First-principles data

Calculations on Ca3SiO in Imma (+2% biaxial strain in the (001) plane, other dimensions held) with HSE06 yield a calculated bandgap of 0.62 eV. Measurements on unstrained Ca3SiO (Imma) find a band gap of 0.87 eV (powder, diffuse reflectance).
Calculations on Rb2InSbI6 in R3 (at 1 GPa) with HSE06 yield a calculated bandgap of 0.68 eV.
With HSE06, we obtain for ordered Sc0.5Al0.5N in P3m1 (at 7.5 GPa) a calculated bandgap of 4.54 eV.
With HSE06, we obtain for B2NAs in P-4m2 (-1.6% uniaxial strain along [001]) a calculated bandgap of 0.64 eV.
With HSE06, we obtain for Ce3GaN in Pm-3m a calculated bandgap of 0.00 eV.
Calculations on ordered SnS0.5Se1.5 in P-3m1 with HSE06 yield a calculated bandgap of 1.38 eV.
Calculations on Pt in Fm-3m (+3% uniaxial strain along [111], other dimensions held) with r2SCAN+rVV10 yield a calculated bandgap of 0.00 eV. Experiment gives unstrained Pt (Fm-3m) a band gap of 0 eV (a metal, no gap).
Calculations on Ti2Co3Al in R-3m (on the lattice of Sc2Co3Al) with HSE06 (remark: doubtful: it relaxed to a cell whose proportions differ from the given one's by over 8%) yield a calculated bandgap of 0.00 eV.